inverse perovskite Ba3GeO [Pnma, orthorhombic] by r2SCAN -> mean atomic volume 31.1 A^3/atom
Ba2SnIrO6 [Fm-3m, cubic] by r2SCAN -> maximum local magnetic moment 0.44 μ_B, magnetization 0.09 T, spin polarization ratio at the Fermi energy (absolute value) 99 %, energy change from FM to the most stable non-FM ordering 26 meV per magnetic atom
Hf6RuSb2 [P-62m, hexagonal] by r2SCAN -> net magnetization 0.00 μB/atom
Hg4Se3S [Pmn21] by r2SCAN+rVV10 -> net magnetization 0.00 μB/atom
Bi3Se4 [R-3m, rhombohedral] by r2SCAN, for the best-conducting or the mean polarisation (remark: above a zero of ε1 at 1.19 eV that is too damped to count) -> first plasmon energy Ep (best-conducting or mean polarisation) 16.69 eV
ordered ZnSiSb0.5As1.5 [C2, monoclinic] by phonons at Γ and the response to a field (r2SCAN) -> zero-frequency dielectric constant ε(0) given to AMSET 13.5, polar phonon effective energy ħω_eff 32 meV
ordered CuGa0.5Al0.5TeS [C2, monoclinic] by HSE06 -> enthalpy of formation -0.60 eV atom⁻¹
ZnTe, temperature: 300 by HSE06 -> HSE06 BTE lattice thermal conductivity κL in the best-conducting direction at 300 K 17.38 W/mK, average lattice thermal conductivity without isotope scattering at 300 K from the Boltzmann transport equation using HSE06 18.04 W/mK, proportion of heat-carrying phonon scattering due to 4-phonon interactions at 300 K (Peierls-Boltzmann equation, HSE06 hybrid functional) 19.1 %, phonon mean free path at 50% cumulative lattice thermal conductivity at 300 K (BTE, HSE06) 347.9 nm, lattice contribution to the a-axis thermal conductivity at 300 K (HSE06 + BTE) 17.38 W/mK, κph,b (300 K, HSE06 BTE) 17.38 W/mK [expt.: thermal conductivity = 0.18 W/(cm K) (cubic, 300 K)]
SrNi2Ge [P6_3/mmc, hexagonal] by r2SCAN+rVV10 -> principal plasma energy ratio ħω_p,mid/ħω_p,max 1, solar absorptivity of a planar surface 43 %, daylight transmittance at a film thickness of 10 nm 39.2 %
TlTaSe3 [Pnma, orthorhombic] by Boltzmann equation in r2SCAN+rVV10 -> wave-like tunneling fraction of the lattice thermal conductivity at 300 K from the Boltzmann transport equation with r2SCAN 22.00 %, anisotropy factor κ_lat(max)/κ_lat(min) at T = 300 K from the BTE with the r2SCAN meta-GGA 5.61, r2SCAN BTE phonon thermal conductivity κph in the direction of poorest heat conduction at 300 K 0.31 W/mK, average frequency-normalised phonon linewidth at 300 K (Boltzmann transport, r2SCAN) 6.40 %, direction-averaged lattice contribution to the thermal conductivity at 300 K from Boltzmann transport theory at the r2SCAN level 0.80 W/mK
Sr2PBr [R-3m, rhombohedral] by r2SCAN+rVV10 -> K0 35 GPa
PdS2 [C2/c, monoclinic] by r2SCAN -> shear modulus 37 GPa, elastic modulus 91 GPa
CaFeSi2O6 [C2/c] by HSE06 (remark: with a line 86% as strong at 1036 cm⁻¹) -> frequency ω of the mode with the highest IR intensity at the HSE06 level 873 cm^-1
La3Pd2In3 [P-62m, hexagonal], (11-21)-oriented surface by r2SCAN -> γ_surf 0.87 J/m^2
YHf4N4 [I4/m, tetragonal] by r2SCAN -> calculated density 11.75 g/cc, energy above the convex hull of competing phases 81 meV atom⁻¹, cohesive energy Ec 7.11 eV atom⁻¹, density of states at the Fermi energy 0.28 per eV per atom
Mg2ZnS3 [Cmc2_1, orthorhombic], temperature: 300 by r2SCAN+rVV10 -> lattice contribution to the c-axis thermal conductivity at 300 K from Boltzmann transport theory at the r2SCAN level 15.50 W/mK
half-Heusler YPtSb by r2SCAN -> static εr 19.3
TiSnO4 [P-42_1m, tetragonal] by HSE06 -> electronic dielectric constant 4.84, min. optical phonon freq. (Γ point) 84 cm^-1, highest zone-centre vibrational frequency including the LO shift 805 cm^-1
BaPd3Au2 [P6/mmm, hexagonal], (10-10)-oriented surface by r2SCAN -> work function φ 2.70 eV
Cu2ZnSnS4 [I-42m, tetragonal] by HSE06 -> mean atomic volume 20.2 A^3/atom [expt.: Cu2ZnSnS4 (I-4): volume = 20.02 Å³/atom (293 K, diffraction)]
ZrNb3C4 [R-3m, rhombohedral] by r2SCAN -> minimum over directions of the r2SCAN phonon-limited resistivity ρ at 300 K 34.51 μΩ-cm
BaCu2GeSe4 [P3_121, trigonal] by strained cells' levels (r2SCAN, without spin-orbit coupling) -> electron DP constant 4.8 eV
Nb2BS MAX phase by r2SCAN -> mean atomic volume 14.2 A^3/atom
Ag2MgGeO4 [Pc], temperature: 300 by r2SCAN -> lattice contribution to the c-axis thermal conductivity at 300 K from Boltzmann transport theory at the r2SCAN level 0.80 W/mK
Ca3HgO4 [Pmmn, orthorhombic] by HSE06 -> computed Eg (direct) 2.98 eV, calculated density 4.87 g/cc, energy above the convex hull of competing phases 140 meV atom⁻¹
β-Al2TiO5 [Cmcm, orthorhombic] by r2SCAN, Reuss's bound at 300 K -> r2SCAN-calculated K_Reuss at 300 K 190.9 GPa
RbNbB2O6 [Pmn2_1, orthorhombic] by r2SCAN+rVV10 -> calculated density 3.57 g/cc, energy above the convex hull of competing phases 10 meV atom⁻¹, cohesive energy Ec 6.46 eV atom⁻¹
Cu2MgGeSe4 [I-42m, tetragonal] by r2SCAN+rVV10 -> mean atomic volume 22.3 A^3/atom
Zr2PbC [P6_3/mmc, hexagonal] by Eliashberg theory (on r2SCAN's linear response, with PBEsol's spin-orbit correction) -> λ⟨ω²⟩ (r2SCAN, with any SOC correction) 358 meV², Allen-Dynes logarithmic average frequency ωln (r2SCAN, any SOC correction included) 17.6 meV
Bi2O2(BO3) [Cmc2_1, orthorhombic], (311)-oriented surface by r2SCAN -> γ_surf 0.51 J/m^2
chalcopyrite ZnSiAs2 by r2SCAN+rVV10, an upper bound -> energy gain from the polar distortion 0.0 meV atom⁻¹, polarization switching barrier 0.0 meV atom⁻¹
Sc3AsS2 [P-3m1] by r2SCAN -> mean atomic volume 18.6 A^3/atom